Simulation summary

GFN1-xTB (tight binding) predicts that BeTe (P42/mnm) (at 1 GPa) has a volume of 22 Å³ per atom.
DFT-HSE06 predicts that Zn$_{3}$Ni$_{2}$Ru (P4/mmm, tetragonal) has a volume of 12 Å³ per atom.
DFT-PBEsol predicts that CoCr$_{3}$Nb$_{2}$ (R$\bar{3}$m, rhombohedral) has a volume of 13 Å³ per atom.
DFT (LDA) gives scheelite-type ZrGeO$_{4}$ a volume of 10 Å³ per atom. As measured, it has a volume of 10.41 Å³/atom (diffraction).
optPBE-vdW gives rock-salt TiN a volume of 10 Å³ per atom. In experiments on TiN (Fm-3m), the volume is 9.49 Å³/atom (diffraction).
vdW-DF2 predicts that HgZnCu$_{2}$Pt$_{8}$ (I4/mmm, tetragonal) has a volume of 17 Å³ per atom.
DFT-r2SCAN gives BaInAlTe4 (P4/nbm) a volume of 38 Å³ per atom.
SG4 predicts that CuRb$_{3}$I$_{2}$ (Immm, orthorhombic) ((001) biaxial strain, ε = +1.5%) has a volume of 49 Å³ per atom.